DFT results

Compound  Space group  System  Method  Volume [Å³/atom]  lab value
Hf2SnSiO8  I-4m2  +2% biaxial strain in the (001) plane  LDA  11.9  -
hexagonal YAlO3  P63/mmc  -0.8% uniaxial strain along [1-100]  r2SCAN  11.7  unstrained YAlO3 (P63/mmc): volume 12.34 Å³/atom (diffraction)
Ni2Y  Fd-3m  -  PET-OMat-S (machine-learned potential)  15.3  volume 15.43 Å³/atom (diffraction)
tetragonal La3Ni2B2N3  #139  -1.2% (001) biaxial strain  MACE-MPA-0 (machine-learned potential)  14.1  unstrained La3Ni2B2N3 (I4/mmm): volume 14.38 Å³/atom (diffraction)